Simulation summary

When Mo2W2S3Te5 [Pm] (uniaxial [100] strain of -0.75%) is calculated with optB88-vdW, the V/N is 24.2 Å3/atom.

When Cd2SSe [P3m1] (uniaxial [0001] strain of +0.75%) is calculated with GGA-PBE, the V/N is 28.0 Å3/atom.

We ran GGA-PBE on InCdScO4 [R3m] and found that its V/N is 14.1 Å3/atom.

We ran DFT-LDA on niccolite (NiAs) and found that its V/N is 13.6 Å3/atom. Experiment gives it a volume of 14.07 Å³/atom (diffraction).

When W is calculated with rVV10, the V/N is 16.4 Å3/atom. Measurements on W (Im-3m) find a volume of 15.85 Å³/atom (diffraction).

We ran PET-OMat-S (machine-learned potential) on Pt6GeSi2 [P-6] (+3% (0001) biaxial strain) and found that its V/N is 15.4 Å3/atom.

When ZnCdO2 [P3m1] (-0.75% (10-10) biaxial strain) is calculated with revPBE+D3, the V/N is 14.7 Å3/atom.

We ran PW91 on CdMgSTe [P3m1] (+1% (0001) biaxial strain) and found that its V/N is 30.1 Å3/atom.

We ran SevenNet-l3i5 (machine-learned potential) on Al2Cu5Ag [Amm2] and found that its V/N is 13.3 Å3/atom.

We ran rigid-ion Morse (force field) on BaGeO3 [P212121] and found that its V/N is 17.6 Å3/atom.

We ran GFN1-xTB (tight binding) on TiO2(B) [C2/m] (-1% (001) biaxial strain) and found that its V/N is 10.4 Å3/atom. Experimentally, unstrained TiO2 (P42/mnm) has a volume of 10.39 Å³/atom (diffraction).

We ran GGA-PBEsol on RuZrSi2 [Pmn21] and found that its V/N is 15.0 Å3/atom.

We ran r²SCAN on GaCd2CuS4 [I-42m] and found that its V/N is 21.8 Å3/atom.

We ran GGA-PBE on NiSi [Pmmn] (uniaxial [010] strain of +2.4%) and found that its V/N is 11.7 Å3/atom. When unstrained NiSi (Pnma) is measured, the volume is 12.09 Å³/atom (diffraction).

When perovskite LuLaO3 (-0.8% (010) biaxial strain) is calculated with MACE-MPA-0 (machine-learned potential), the V/N is 14.5 Å3/atom.

When Ti3HfC4 [C2/m] is calculated with GFN1-xTB (tight binding), the V/N is 10.4 Å3/atom.

When BiZnCu6 [Pmm2] is calculated with GGA-PBE, the V/N is 14.5 Å3/atom.

We ran GFN1-xTB (tight binding) on BN [P-6m2] (uniaxial [11-20] strain of -1.5%) and found that its V/N is 9.2 Å3/atom. In the lab, unstrained BN (F-43m) shows a volume of 5.91 Å³/atom (diffraction).

We ran rigid-ion Morse (force field) on ZnMgO2 [Cm] (-0.75% (001) biaxial strain) and found that its V/N is 11.8 Å3/atom.

We ran GGA-PBEsol on Ge3SnS2Te2 [P4/mmm] (under an applied pressure of 1.5 GPa) and found that its V/N is 23.6 Å3/atom.

When cubic BaTiO3 [Pm-3m] (-3.6% uniaxial strain along [111]) is calculated with revPBE, the V/N is 13.0 Å3/atom. Experimentally, unstrained BaTiO3 (Pm-3m) has a volume of 12.86 Å³/atom (diffraction).

When Al2Rh [Fm-3m] is calculated with GGA-PBEsol, the V/N is 16.4 Å3/atom.

When S [P3221] (+0.75% (0001) biaxial strain) is calculated with PBEsol+D3, the V/N is 21.9 Å3/atom. As measured, unstrained S (Fddd) has a volume of 25.52 Å³/atom (diffraction).

When Cu3NiPt [R3m] (+2% (0001) biaxial strain) is calculated with EAM (force field), the V/N is 12.4 Å3/atom.

We ran PET-OMat-S (machine-learned potential) on ScMg4RbAs4 [P2/m] (+1% (001) biaxial strain) and found that its V/N is 24.6 Å3/atom.

When GaAl2As3 [I-4m2] is calculated with MACE-MPA-0 (machine-learned potential), the V/N is 23.5 Å3/atom.

We ran MEAM (force field) on Mg [Fm-3m] and found that its V/N is 23.2 Å3/atom. Experimentally, Mg (P63/mmc) has a volume of 23.79 Å³/atom (diffraction).

We ran DFT-LDA on Bi3SbTe6 [R3m] (-0.5% (0001) biaxial strain) and found that its V/N is 32.6 Å3/atom.

We ran r²SCAN on SnGa4Se7 [Pc] (-0.5% uniaxial strain along [001]) and found that its V/N is 27.0 Å3/atom. As measured, unstrained SnGa4Se7 (Pc) has a volume of 26.25 Å³/atom (293 K, diffraction).

We ran PET-OMat-S (machine-learned potential) on MoZr2HfO8 [Pmm2] and found that its V/N is 11.1 Å3/atom.

When InScYN3 [C2/m] (C2/m configuration, 57% heteroatomic pairs) is calculated with GGA-PBEsol, the V/N is 12.7 Å3/atom.

When zinc-blende InP [F-43m] is calculated with r²SCAN, the V/N is 25.7 Å3/atom. Measurements on it find a volume of 25.41 Å³/atom (diffraction).